Computed values

According to LDA, monoclinic ordered Ga0.875Al0.125N [Cm, no. 8] (-0.5% uniaxial strain along [010]) has a hole effective mass m_h* harmonically averaged over directions of 0.459 m₀.

At the LDA level, trigonal HgSe (mercury selenide) [P3121, no. 152] (on the lattice of HgS) shows a theoretical energy gap of 0.00 eV. Measurements on unstrained HgSe (F-43m) find a band gap of 0.0 eV (zero-gap material).

According to r²SCAN, Mo [Im-3m] has an atomic volume of 15.7 A^3/atom. Experimentally, it has a volume of 15.58 Å³/atom (diffraction).

According to MEAM (force field), wurtzite AlN [P63mc, no. 186] (+0.5% biaxial strain in the (10-10) plane) has an energy difference ΔE with respect to the unstrained lattice of 0.486 meV atom⁻¹ and a mean in-plane stress σ_∥ (positive = tensile) of 1.497 GPa.

According to MACE-MPA-0 (machine-learned potential), orthorhombic intermetallic Fe2CoPd [Cmmm, no. 65] has a formation enthalpy of 0.04 eV per atom.

According to MACE-MPA-0 (machine-learned potential), rhombohedral ordered CuTa0.5Nb0.5O3 [R3, no. 146] has a lowest zone-center optical phonon frequency (negative if imaginary) of -40.71 1/cm.

According to GGA-PBE, wurtzite CuI [P63mc] (+3% uniaxial strain along [0001]) (remark: doubtful) has a static ε_r of 8.0. In experiments on unstrained CuI (F-43m), the static permittivity is 6.5 (experimental value quoted from Hanson et al.).

At the LDA level, tetragonal intermetallic YCoGa5 [P4/mmm, no. 123] (remark: doubtful: it includes the strain energy of another functional's geometry) shows a formation enthalpy of -0.52 eV per atom.